We ran DFT-r2SCAN on a Si substitutional on In (13-fold site) in In$_{8}$GaSn$_{6}$ (R$\bar{3}$, no. 148) (site fraction 1/16) (remark: doubtful: it includes the strain energy of another functional's geometry) and found that its substitutional energy is 1.0 eV. We ran PET-MAD-S 1.6 (machine-learned potential) on Rb2WClI5 (I4mm) and found that its highest zone-center phonon frequency of the computed cell is 299.1 cm⁻¹. When Ge substituting for Sb in Mg2InSbN4 (Pmn21) (1 in 4) is calculated with DFT-HSE06, the theoretical largest eigenvalue gap in the neighborhood of the Fermi level is 1.615 eV, the theoretical energy separation between the highest filled and lowest empty states is 0.525 eV, the total spin magnetic moment of the cell is 1 μ_B and the maximum local spin moment is 0.444 μ_B. We ran DFT-HSE06 on the (100) face of Fr$_{4}$OCl$_{2}$ (I4/mmm, no. 139) (11.6 Å thick) and found that its theoretical smallest valence-to-conduction band gap at the same k-point is 1.583 eV. When the (100) face of Li$_{4}$CuNBr$_{2}$ (Immm, no. 71) (7.3 Å thick) is calculated with DFT-PBEsol, the surface formation energy is 0.8 J m⁻². We ran DFT-PBEsol on the (110) face of TiMnFeAl (F$\bar{4}$3m, no. 216) (6.2 Å thick) (remark: doubtful) and found that its work function is 4.7 eV. When a neutral In-on-Pd antisite (next to 4 In and 8 Pd) in Pd$_{5}$AuIn$_{2}$ (I4/mmm, no. 139) (simulation box of 32 atoms) is calculated with MGGAC (remark: doubtful), the D(E) averaged from about 0.4 eV below to about 0.4 eV above E$_{F}$ is 0.256 states/eV per atom. We ran DFT-PBEsol on the (110) face of RbKAuAs (Ama2, no. 40) (4.9 Å thick) and found that its conduction band minimum below the vacuum level is 2.2 eV. When the (10$\bar{1}$0) face of W$_{6}$Ag (R$\bar{3}$, no. 148) (6.9 Å thick) is calculated with HISS (remark: doubtful: it includes the strain energy of another functional's geometry), the surface formation energy is 3.1 J m⁻². When a neutral C-on-Si antisite (4-fold site) in Si$_{5}$C$_{3}$ (I$\bar{4}$2m, no. 121) (simulation box of 32 atoms) is calculated with DFT-HSE06, the theoretical largest eigenvalue gap in the neighborhood of the Fermi level is 1.037 eV and the theoretical energy separation between the highest filled and lowest empty states is 1.037 eV. When the (110) face of chalcopyrite CdSnSb$_{2}$ (9.2 Å thick) is calculated with DFT-HSE06, the IP is 4.9 eV. We ran DFT-HSE06 on a Ta substitutional on vanadium (site 1 of 2) in V$_{3}$Ru (Cmcm, no. 63) (4.17% Ta doping) and found that its D(E) averaged from about 0.4 eV below to about 0.4 eV above E$_{F}$ is 0.475 states/eV per atom. When Li3CuAgO4 (Cm) is calculated with MACE-MPA-0 (machine-learned potential), the Debye characteristic temperature from elastic data is 424.4 K. When a neutral vacant In site (site 2 of 3) in In$_{5}$Al (Cmmm, no. 65) (In-rich case, periodic cell with 36 atoms) is calculated with DFT-HSE06 (remark: doubtful: it includes the strain energy of another functional's geometry), the ΔE$_{f}$ is 0.3 eV. When Fe5Co4Pd (P4/m) is calculated with DFT-HSE06, the theoretical E$_{g}$ is 0.0 eV. We ran mBEEF on a neutral Ca-on-Pt antisite in CaRuPtSi2 (I-4m2) (25-atom cell, from the pure elements) (remark: doubtful: it includes the strain energy of another functional's geometry) and found that its ΔE$_{f}$ is 5.3 eV. When Pb substituting for Zr in ZrS3 (P21/m) (1 in 8) is calculated with DFT-PBEsol, the total spin magnetic moment of the cell is 1.998 μ_B and the maximum local spin moment is 0.223 μ_B. In experiments on undoped ZnGa2Se4 (defective stannite, I-42m), the band gap is 2.32 eV (single crystal, 298 K, optical absorption). When a Si substitutional on Ga in defect stannite zinc selenogallate (I$\bar{4}$2m, no. 121) (site fraction 1/10) is calculated with DFT-r2SCAN, the theoretical largest eigenvalue gap in the neighborhood of the Fermi level is 1.482 eV and the theoretical energy separation between the highest filled and lowest empty states is 0.000 eV. When a neutral vacant W site in Ta$_{5}$W$_{2}$ (R$\bar{3}$m, no. 166) (simulation box of 28 atoms) is calculated with r2SCAN+SOC, the D(E) averaged from about 0.4 eV below to about 0.4 eV above E$_{F}$ is 0.941 states/eV per atom. We ran DFT-r2SCAN on a neutral Ir-on-La antisite in LaIr$_{2}$Ga$_{2}$ (P4/nmm, no. 129) (simulation box of 30 atoms) and found that its average outward movement of the atoms coordinating the defect site is -0.054 angstrom and its largest host-atom relaxation distance is 0.142 angstrom. We ran DFT-r2SCAN on a Sn substitutional on Ti in Ba$_{3}$ScTi$_{2}$O$_{9}$ (P$\bar{3}$m1, no. 164) (site fraction 1/4) and found that its unit cell dimension a is 5.772 angstrom, its cell length c is 7.079 angstrom, its mean dopant–neighbour distance over the 6 closest atoms is 2.065 angstrom and its per-atom volume change ΔV/V$_{0}$ is 1.784 %. We ran r2SCAN+rVV10 on a Cl substitutional on S (site 3 of 6) in Ge$_{3}$Bi$_{2}$S$_{6}$ (Cm, no. 8) (site fraction 1/18) and found that its D(E) averaged from about 0.4 eV below to about 0.4 eV above E$_{F}$ is 0.187 states/eV per atom. When the (001) face of CaMn$_{4}$Ge$_{6}$ (I$\bar{4}$2m, no. 121) (13.1 Å thick) is calculated with DFT-HSE06, the D(E) averaged from about 0.2 eV below to about 0.2 eV above E$_{F}$ is 0.403 states/eV per atom, the spin polarization near the Fermi level is -30.09 % and the maximum local spin moment is 3.481 μ_B. In the lab, Ag3Sn (Pmmn) shows a volume of 18.49 Å³/atom (diffraction). We ran MACE-MPA-0 (machine-learned potential) on Ag$_{3}$Sn (P6$_{3}$/mmc, no. 194) and found that its average volume per atom is 20 Å³/atom.